First-principles data

Crystal; Space group; Functional; Remark; Result; experiment
MnP-type zirconium monotelluride; Pnma; r2SCAN+SOC; -; volume 25 Å³ per atom; volume = 24.20 Å³/atom (293 K, diffraction)
BeCdHgS3; P3m1; PBEsol; without LO-TO splitting; highest zone-center phonon frequency 600 cm⁻¹; -
Mo2N4TaW; Pmm2; r²SCAN; -; volume 10 Å³ per atom; -
CdIn2S4; I-4; LDA; -; hole mass (harmonic mean over directions) 0.338 m_e; CdIn2S4 (Fd-3m): hole mass = 0.3 m_e